Compound & Symmetry & System & Method & Remark & Result & measured \\
\hline
SiO$_{2}$ & I4/mmm & pressure: 3 GPa & PBE & doubtful & direction-averaged hole mass m$_{h}$ (harmonic mean) 2.048 m₀ & - \\
hexagonal diamond Sn & P6$_{3}$/mmc & - & PBEsol & - & density 5.695 g cm⁻³; average nearest-neighbor distance ⟨d$_{NN}$⟩ 2.819 Å; cell length a 4.600 Å; c-axis length 7.555 Å; average distance from the Sn site to its 4 nearest neighbors 2.822 Å & Sn (A5, I41/amd): density = 7.3 g/cm³ (298 K) \\
D022 TiAl3 & I4/mmm & -1.5% biaxial strain in the (001) plane & PBEsol & - & strain component in the direction normal to (001) 0.645 % & - \\
In$_{4}$PAs$_{2}$Sb & Pm & - & vdW-DF-cx & - & theoretical band gap 0.00 eV & - \\
β-Si3N4 & P63/m & started as P63/m & PBE & - & theoretical band gap 4.32 eV & Si3N4 (amorphous): band gap = 5.0 eV (stoichiometric) \\
Mn$_{3}$O$_{4}$ & Fd$\bar{3}$m & - & CHGNet 0.3.0 (machine-learned potential) & without LO-TO splitting & ω$_{max}$(Γ) 459 cm⁻¹ & Mn3O4 (tetragonal spinel, I41/amd): highest zone-centre phonon = 660 cm⁻¹ (single crystal, 300 K, Raman scattering) \\
In$_{5}$GaAs$_{6}$ & Pm & - & PET-OMAD-S (machine-learned potential) & - & G$_{Hill}$ 26.01 GPa; VRH-averaged elastic modulus E 67.24 GPa & - \\
In$_{2}$SeS & Pmn2$_{1}$ & biaxially strained by -0.8% in the (001) plane & MACE-MPA-0 (machine-learned potential) & - & mean atomic volume 26.7 Å3/atom & - \\
clinopyroxene MgGeO3 & C2/c & - & PBE & - & m$_{e}$* 0.36 m₀ & - \\
Hf$_{2}$ZrNbO$_{8}$ & Amm2 & ε_[100] = -0.75%, uniaxial & PBEsol & - & maximum distance from Zr to its first-shell neighbors 2.355 Å; average transverse strain 0.268 % & - \\
V$_{2}$GeO$_{4}$F$_{2}$ & Pnma & biaxially strained by +2% in the (100) plane & HSE06 & - & maximum local spin moment 1.521 μB & - \\
Ga$_{5}$SbP$_{4}$As$_{2}$ & Cm & - & PBEsol & - & enthalpy of formation -0.18 eV atom⁻¹ & - \\
GeSi$_{3}$ & R3m & biaxially strained by +1.2% in the (0001) plane & MACE-MPA-0 (machine-learned potential) & - & minimum optical phonon frequency ω$_{min}$ at the Γ point (imaginary modes negative) 106.1 cm⁻¹ & - \\
NiIrCl6 & C2 & -1.5% uniaxial strain along [100] & LDA & - & magnetization M 0.13 Bohr magnetons per atom & - \\
La$_{5}$FePb$_{3}$ & P6$_{3}$/mcm & - & PBE & - & enthalpy of formation -0.41 eV atom⁻¹ & - \\
Mg$_{2}$ZrTiS$_{6}$ & R3 & ε_[11$\bar{2}$0] = -1%, uniaxial & PBE & - & mean atomic volume 20.3 Å3/atom & - \\